First-principles data

| crystal | symmetry | case | theory | remark | result | observed |
|---|---|---|---|---|---|---|
| GaInSeTe | R3m, #160 | 2D form, 1 layer | PBE+D3 | - | m_e* 0.15 m₀ | - |
| AlBNP | P3m1, #156 | neutral B-on-P antisite (B_P), under -1% of biaxial strain in the (0001) plane (on the ordered crystal's own axes), 36-atom cell | GGA-PBEsol | - | theoretical max. energy gap near E_F 0.650 eV; theoretical highest occupied to lowest unoccupied eigenvalue gap 0.000 eV | - |
| Ni6Ge2P | P-62m | (10-10) surface, 10.6 Å film | MACE-MPA-0 (machine-learned potential) | - | surface energy σ 1.58 J m-2 | - |
| MgTe₂Zn(112̄0) slab | R3m, #160 | 6.6 Å film | GGA-PBEsol | - | ionization potential (IP) 5.44 eV | - |
| Mg₃S₅SeZn₃ | P3m1, #156 | neutral Zn vacancy (V_Zn) (site 2 of 3), 48-atom cell, from the pure elements | DFT-LDA | doubtful: it includes the strain energy of another functional's geometry | defect formation energy 4.34 eV | - |
| Hg₈SSeTe₆ | Amm2, #38 | - | GGA-PBEsol | - | density 7.892 g/cm^3; average nearest-neighbour interatomic distance 2.697 angstrom; a-axis length 9.054 angstrom; unit-cell edge length b 9.053 angstrom; c-axis length 12.74 angstrom; avg. distance from S to its 4 NNs 2.587 angstrom | - |
| MoS₂TaTe₂ | P6̄m2, #187 | Nb substitutional on Ta (Nb_Ta), 1 in 4 | PBE+D3(BJ) | - | a-axis length 3.284 angstrom; c-axis length 13.26 angstrom; avg. dopant–NN distance (6 neighbors) 2.800 angstrom; volume change per atom 0.165 % | - |
| La2Pd4As3P | Amm2 | - | DFT-LDA | - | mean atomic volume 18.2 Å³ per atom | - |
| Mo | - | (001)-oriented film, about 8 Å thick, with Nb for the outermost Mo | GGA-PBEsol | - | mean density of states in a window of roughly ±0.2 eV centred on E_F 1.105 states/eV per atom | - |
| SrPd2As2 | I4/mmm | (100) surface, 8.7 Å film | GGA-PBEsol | - | average nearest-neighbour interatomic distance 2.599 angstrom; extent of the slab's atomic coordinates along the surface normal 6.977 angstrom; minimum interatomic distance 2.453 angstrom | - |
| rock-salt NaF | Fm-3m | - | SCAN | - | theoretical E_g 7.04 eV | band gap = 11.5 eV |
| alpha-MoSi₂ | I4/mmm, #139 | - | GGA-PBEsol | - | a-axis length 3.192 angstrom; c-axis length 7.824 angstrom; density 6.338 g/cm^3; average nearest-neighbour interatomic distance 2.587 angstrom; minimum interatomic distance 2.581 angstrom | a = 3.202 Å, density = 6310 kg/m³ (294 K) |
| C₂Co₃Mg₂Ni₃ | P4̄m2, #115 | neutral Co-on-Mg antisite (Co_Mg) (next to 4 Co and 8 Ni), 40-atom cell | r²SCAN | - | mean density of states in a window of roughly ±0.4 eV centred on E_F 0.535 states/eV per atom; spin polarization ratio near the Fermi energy -28.84 %; total spin moment per cell 20.88 Bohr magnetons; largest single-site spin moment (m_max) 2.208 Bohr magnetons | - |
| Cl₃I₂Na₅(100) slab | C2/m, #12 | 12.3 Å film | HSE06@PBE | - | conduction band minimum below the vacuum level 2.71 eV | - |
| Co₂GeSi(100) slab | P2₁, #4 | 9.1 Å film | PW91 | - | electron work function 4.41 eV | - |
| Co₂CuTa | P3m1, #156 | - | GGA-PBEsol | - | ΔE_f 0.26 eV atom⁻¹ | - |
| MgZn2O3 | I-4m2 | neutral Zn vacancy, 30-atom cell | GGA-PBEsol | - | total spin moment per cell 2 Bohr magnetons; largest single-site spin moment (m_max) 0.254 Bohr magnetons | - |
| 2H-MoSe₂ | P6₃/mmc, #194 | neutral interstitial H atom (Hᵢ), 24-atom cell | DFT-LDA | - | theoretical max. energy gap near E_F 0.476 eV; theoretical highest occupied to lowest unoccupied eigenvalue gap 0.000 eV | undoped MoSe2 (2H, P63/mmc): band gap = 1.08 eV (300 K, photocurrent spectroscopy) |
| Ba₃Bi₂Sr(100) slab | Immm, #71 | 10.6 Å film | vdW-DF-cx | doubtful: it includes the strain energy of another functional's geometry | surface energy σ 0.48 J m-2 | - |
| BaI₂OSr | Ima2, #46 | - | PBE+D3 | doubtful: it includes the strain energy of another functional's geometry | E_mix (ref. Sr₂OI₂ and Ba₂OI₂, both Ibam) 6.840 meV per atom | - |
| Cl₂Ga | Pnna, #52 | - | GGA-PBEsol | - | ΔE_f -1.04 eV atom⁻¹ | formation enthalpy = -168.2 kcal/mol for Ga2Cl4 |
| Al₃As₅In₂ | Cm, #8 | neutral In-on-Al antisite (In_Al) (site 2 of 3), 30-atom cell, from the pure elements | PBE+D3 | doubtful: it includes the strain energy of another functional's geometry | defect formation energy 0.52 eV | - |
| beta-SiZr | - | - | GGA-PBE | - | mean density of states in a window of roughly ±0.4 eV centred on E_F 0.330 states/eV per atom | - |
| SeTeZn₂(112̄0) slab | R3m, #160 | 8.4 Å film | HSE06@PBE | - | theoretical E_g 2.47 eV | bulk ZnSe0.5Te0.5 (alloy, F-43m): band gap = 2.3 eV |